First-principles data

LaSeF in P63/mmc, #194, +2% biaxial strain parallel to (0001) by PBEsol -> volume 20.9 Å³/atom
Mn2B in I4/mcm, #140, -1.5% [100] uniaxial strain by r²SCAN -> volume 8.5 Å³/atom; vs lab value: unstrained Mn2B (I4/mcm): volume = 9.29 Å³/atom (diffraction)
Ba2Ag4Sn2SeS5Te2 in P1, #1 by PBEsol -> mean electron effective mass 0.27 m_e
FePt4Ni4 in I4/mmm, #139 by r²SCAN -> density of states within about 0.2 eV of the Fermi level 0.620 states/eV per atom, spin polarisation near the Fermi level -47.82 %, largest spin moment on one atom 3.286 μB
Zr3N in P6322 by WC (remark: doubtful: it includes the strain energy of another functional's geometry) -> formation energy -1.14 eV/atom
CaCrO4 in Imma, #74 by r²SCAN -> density 3.100 g/cm³, mean distance to the nearest neighbour 1.771 Å, lattice constant a 5.677 Å, lattice constant b 7.641 Å, lattice constant c 7.710 Å, mean distance from the Ca site to its 12 nearest neighbours 2.871 Å; vs lab value: CaCrO4 (chromatite, I41/amd): density = 3.142 g/cm³ (X-ray density from cell)
AlGa3TeSeS2 in P1, #1, P1 ordering, 0% unlike pairs by LDA -> calculated band gap 0.98 eV
Li8Ag in I4/mmm, #139 by PET-OMat-S (machine-learned potential) -> volume 18.5 Å³/atom
TaAsS in P4/nmm, #129 by MACE-MPA-0 (machine-learned potential) -> formation energy -0.38 eV/atom
C10H14O4Pt in P-1, at 1.5 GPa by r²SCAN+rVV10 -> lowest optical phonon at the zone centre (negative if imaginary) 59.36 cm⁻¹
bcc Nb by EAM (force field) -> volume 18.1 Å³/atom; vs lab value: volume = 17.98 Å³/atom (diffraction)
SnSi7 in I-42m, #121, in the unit cell of GeSi7 by GFN1-xTB (tight binding) -> lowest optical phonon at the zone centre (negative if imaginary) 75.36 cm⁻¹
TiNb6Pb in Amm2, #38 by HSE06 -> density of states within about 0.2 eV of the Fermi level 0.720 states/eV per atom
MoWCoNi2Si4 in C2, #5 by BEEF-vdW -> density of states within about 0.4 eV of the Fermi level 0.547 states/eV per atom
Ba3Mg3In2Ga in P-62m, #189, +2% biaxial strain parallel to (11-20) by r²SCAN -> strain normal to the (11-20) plane -1.904 %
Sr2RuFeO6 in C2/m, #12, -1% [100] uniaxial strain by PBEsol (remark: doubtful: two programs disagree under PBEsol) -> net magnetic moment 0.56 μB/atom
Y3C2 in R-3m, #166, under 0.5 GPa by mBEEF -> density of states within about 0.2 eV of the Fermi level 0.263 states/eV per atom
VGe2 in Fddd by r²SCAN -> density 6.915 g/cm³, mean distance to the nearest neighbour 2.564 Å, lattice constant a 5.055 Å, lattice constant b 8.795 Å, lattice constant c 16.95 Å, mean distance from the Ge site to its 15 nearest neighbours 2.997 Å
La3TiSb5 in P63/mcm, #193 by WC (remark: doubtful: the k-mesh, or the interpolation on it, may be too coarse) -> density of states within about 0.4 eV of the Fermi level 0.441 states/eV per atom
Li3N in P6/mmm, +1.2% biaxial strain in the (0001) plane by LDA (remark: doubtful) -> mean electron effective mass 0.37 m_e
Ti3NbMn4 in Pmmm, #47, under +2.25% shear between [010] and [100] by r²SCAN -> mean distance to the nearest neighbour 2.556 Å, shortest distance from Mn to its first shell of neighbours 2.547 Å, longest distance from Mn to its first shell of neighbours 2.622 Å
NbO2 in Fmm2, #42 by LDA -> volume 12.0 Å³/atom; vs lab value: NbO2 (I41/a): volume = 11.69 Å³/atom (diffraction)
MnNi2 in P21/m by PBEsol -> shortest distance from Ni to its first shell of neighbours 2.444 Å, longest distance from Ni to its first shell of neighbours 2.503 Å
Ta11NbCr4 in Pm-3m, #221, -2% [111] uniaxial strain by MS-B86bl -> density of states within about 0.4 eV of the Fermi level 1.199 states/eV per atom